When Ni3Ti (P63/mmc) is measured, the formation enthalpy is -175 kJ/mol (solution calorimetry in liquid Al). D024 Ni<sub>3</sub>Ti was studied in PBEsol, where its ΔH<sub>f</sub> equals -0.51 eV atom⁻¹.
Within PET-MAD-S 1.6 (machine-learned potential), triclinic ordered AgGaS<sub>1.5</sub>Te<sub>0.25</sub>Se<sub>0.25</sub> [#1] is found to have a ΔH<sub>f</sub> of -0.59 eV atom⁻¹.
triclinic C<sub>14</sub>H<sub>16</sub>Cl<sub>2</sub>N<sub>2</sub>O<sub>6</sub> [#2] (at 4 GPa) was studied in HSE06+D3(BJ), where its calculated E<sub>g</sub>^dir equals 2.382 eV.
orthorhombic PbNb<sub>5</sub> [#65] (+1% biaxial strain parallel to (010)) was studied in AM05, where its density of states N(E) averaged over approximately E<sub>F</sub> ± 0.2 eV equals 0.872 states/eV per atom.
Within MACE-MPA-0 (machine-learned potential), BaSr3Pt4Te4 [C2/m] (+0.5% uniaxial strain along [010]) is found to have a V/N of 27.7 Å3/atom.
Within LDA, C8H26Al2N4 [P-1] is found to have a calculated E<sub>g</sub>^dir of 3.526 eV.
Within TM, monoclinic ordered Sn<sub>0.5</sub>Ge<sub>0.5</sub>Bi<sub>2</sub>Te<sub>4</sub> [#12] is found to have a calculated band-gap energy of 0.59 eV.
Within PET-OMAD-S (machine-learned potential), cubic CdLi<sub>2</sub>Si [#216] is found to have a lowest optical phonon frequency at Γ (imaginary shown as negative) of 196.8 cm⁻¹.
tetragonal Al<sub>3</sub>Ni<sub>3</sub>Co<sub>2</sub> [#123] was studied in HSE06, where its calculated band-gap energy equals 0.00 eV.
Within r²SCAN, orthorhombic InZnPO [#26] ([100] axis strained uniaxially by -2.25%) is found to have a V/N of 17.7 Å3/atom.
orthorhombic HfSrBaS<sub>4</sub> [#65] was studied in rev-vdW-DF2, where its relative energy vs. I4mm ordering equals 0.197 meV per atom.
Within LDA, cubic Co<sub>3</sub>Ir [#221] is found to have a calculated band-gap energy of 0.00 eV.
monoclinic CoSc<sub>5</sub> [#12] (-0.5% biaxial strain parallel to (001)) was studied in vdW-DF, where its density of states N(E) averaged over approximately E<sub>F</sub> ± 0.2 eV equals 1.362 states/eV per atom.
hexagonal GaZnV [#194] (at 3 GPa) was studied in SevenNet-0 (machine-learned potential) (remark: doubtful: it relaxed to a cell whose proportions differ from the given one's by over 8%), where its V/N equals 13.8 Å3/atom.
Within LDA, rhombohedral Sn<sub>2</sub>RbAgO<sub>3</sub> [#166] (remark: doubtful: it includes the strain energy of another functional's geometry) is found to have a ΔH<sub>f</sub> of -1.09 eV atom⁻¹.
Within TASK, cubic ordered Sr<sub>0.75</sub>Ca<sub>0.25</sub>O [#221] is found to have a directional harmonic mean hole mass ⟨1/m<sub>h</sub>*⟩⁻¹ of 1.047 m_0.
Within GLLB-SC, trigonal PbSrH<sub>2</sub>O<sub>2</sub>ClBr [#156] ([11-20] axis strained uniaxially by +1.6%) is found to have a conduction-band effective mass of 0.61 m_0.
Within SCAN, TaNbN2 [Imm2] (-1% biaxial strain in the (001) plane) is found to have a calculated E<sub>g</sub>^dir of 0.950 eV.
Within PET-OMAD-S (machine-learned potential), LaLiGa [P63/mmc] is found to have a ΔH<sub>f</sub> of -0.39 eV atom⁻¹.
Within LDA, tetragonal NbRbCs<sub>2</sub>OF<sub>5</sub> [#107] (-1% biaxial strain parallel to (100)) is found to have a density of states N(E) averaged over approximately E<sub>F</sub> ± 0.2 eV of 0.534 states/eV per atom, a strain energy E<sub>s</sub> of 0.830 meV per atom and a direction-averaged in-plane stress σ<sub>ip</sub> (positive for tension) of -0.715 GPa.
Within PET-OMat-S (machine-learned potential), Ag2In5 [C2/m] is found to have a ΔH<sub>f</sub> of 0.01 eV atom⁻¹.
Within PBEsol, rhombohedral InBiCl<sub>6</sub> [#148] is found to have a shear modulus (VRH average) of 14.23 GPa, a Hill-averaged Young's modulus of 35.52 GPa, a stiffness matrix element C11 of 38.72 GPa, a stiffness matrix element C12 of 9.52 GPa and a stiffness matrix element C13 of 18.51 GPa.
cubic TaAs [#225] was studied in HSE06, where its bulk elastic modulus equals 174 GPa.
trigonal In<sub>2</sub>Te<sub>3</sub> [#156] was studied in BEEF-vdW, where its density of states N(E) averaged over approximately E<sub>F</sub> ± 0.2 eV equals 0.448 states/eV per atom and its energy difference ΔE with respect to the F-43m phase equals 168.8 meV per atom.
tetragonal PbPt<sub>6</sub>Ta [#123] was studied in PBEsol, where its stiffness matrix element C33 equals 292.2 GPa, its stiffness matrix element C44 equals 37.35 GPa, its Poisson's ratio (Hill) equals 0.381, its polycrystalline longitudinal elastic wave velocity v<sub>l</sub> equals 3.880 km s⁻¹, its shear sound speed (polycrystalline) equals 1.702 km s⁻¹ and its θ<sub>D</sub> from elastic constants equals 226.0 K.
triclinic C<sub>18</sub>H<sub>12</sub>AuS<sub>12</sub> [#2] was studied in rVV10, where its ΔH<sub>f</sub> equals 0.01 eV atom⁻¹.
In experiments on FeLaO3 (Pnma), the formation enthalpy is -1374 kJ/mol, or -2.848 eV/atom (298 K). orthorhombic FeLaO<sub>3</sub> [#62] was studied in MS-B86bl (remark: doubtful: it includes the strain energy of another functional's geometry), where its ΔH<sub>f</sub> equals -2.33 eV atom⁻¹.
Experimentally, unstrained PbO (P4/nmm) has a smallest direct gap of 2.84 eV (300 K, optical absorption). beta-PbO [Pbcm] (+3.6% biaxial strain in the (100) plane, other dimensions held) was studied in HSE06, where its calculated E<sub>g</sub>^dir equals 3.351 eV.
Within LDA, orthorhombic InNi<sub>2</sub> [#63] is found to have a density of states N(E) averaged over approximately E<sub>F</sub> ± 0.2 eV of 0.732 states/eV per atom.
Within LAK, trigonal Al<sub>3</sub>B<sub>3</sub>N<sub>4</sub>As<sub>2</sub> [#156] (with the lattice vectors of Al<sub>3</sub>B<sub>3</sub>N<sub>4</sub>P<sub>2</sub>) (remark: doubtful: the average over energy may be far from the value at the Fermi level itself, and can even change the other way) is found to have a density of states N(E) averaged over approximately E<sub>F</sub> ± 0.4 eV of 0.089 states/eV per atom.
tetragonal CuHf<sub>2</sub>As<sub>4</sub> [#115] was studied in PET-MAD-S 1.6 (machine-learned potential), where its lowest optical phonon frequency at Γ (imaginary shown as negative) equals 55.38 cm⁻¹.
Within r2SCAN+rVV10, trigonal ordered La<sub>3</sub>MnIn<sub>0.5</sub>Ga<sub>0.5</sub>S<sub>7</sub> [#143] (ferromagnetic) is found to have a magnetization M of 0.42 μ_B/atom.